PET-MAD-S 1.6+D3(BJ) (machine-learned potential) run on hexagonal CsMgCl3 (P63/mmc), +1% biaxial strain in the (0001) plane finished: volume = 28.2 Å³/atom
PBEsol run on L12 Fe3Ga (Pm-3m), no spin finished: density of states within about 0.4 eV of the Fermi level = 2.287 states/eV per atom, energy relative to the ferromagnetic start = 410.7 meV per Fe atom
PBE run on Li2PdH4 (#139) finished: shear modulus (Hill average) = 12.51 GPa, Young's modulus (Hill average) = 32.93 GPa, elastic constant C11 = 82.77 GPa, elastic constant C12 = 6.16 GPa, elastic constant C13 = 6.51 GPa
PBE+D3(BJ) run on H4ScNF4 (I4/mcm), at 2 GPa finished: calculated smallest direct gap = 6.129 eV
PBEsol run on CoCuSn2 (#164), -0.5% equibiaxial strain in (11-20) finished: volume = 17.2 Å³/atom
r2SCAN+rVV10 run on HfGeSiO6 (#3) finished: calculated smallest direct gap = 5.042 eV
PBEsol run on CePbCuO4 (#107) finished: volume = 14.1 Å³/atom
PBEsol run on D03 Fe3Si, constrained to the Fe3Al lattice finished: density of states within about 0.2 eV of the Fermi level = 0.777 states/eV per atom, mean Fermi velocity = 2.733 10⁵ m/s, spin polarisation near the Fermi level = -16.71 %, largest spin moment on one atom = 2.549 μB [measured: unstrained Fe3Si (Fm-3m): ordered moment 1.2 μB (for Fe)]
r2SCAN run on Au3Cu3Sn5Bi (#156), +1.6% equibiaxial strain in (0001) finished: volume = 21.7 Å³/atom
PET-OMat-S+D3(BJ) (machine-learned potential) run on ordered In0.75Ga0.25Te0.25Se0.75 (#156), at a pressure of 0.5 GPa finished: lowest optical phonon at the zone centre (negative if imaginary) = 18.57 cm⁻¹
PBE run on Ba3ZrSn2O9 (#65) finished: lattice constant a = 5.934 Å, lattice constant b = 17.80 Å, lattice constant c = 4.219 Å, density = 6.593 g/cm³, mean distance to the nearest neighbour = 2.266 Å, shortest distance from Ba to its first shell of neighbours = 2.935 Å
PBEsol run on NbC (#186) finished: volume = 13.8 Å³/atom [measured: NbC (Fm-3m): volume 11.16 Å³/atom (diffraction)]
PBE run on TlIn2 (P6/mmm) (remark: doubtful: differences from other cells or methods may come from unequal k-meshes, smearings or other settings) finished: lowest optical phonon at the zone centre (negative if imaginary) = 16.91 cm⁻¹
r2SCAN run on ZrSe2, two-dimensional crystal finished: calculated band gap = 0.90 eV
MACE-MPA-0 (machine-learned potential) run on RuCo2Si6 (#164) finished: elastic constant C44 = 46.84 GPa
LDA run on CrMnP2S6 (#5), +1.5% equibiaxial strain in (001) (remark: doubtful: the average over energy may be far from the value at the Fermi level itself, and can even change the other way) finished: density of states within about 0.2 eV of the Fermi level = 0.230 states/eV per atom, spin polarisation near the Fermi level = -83.23 %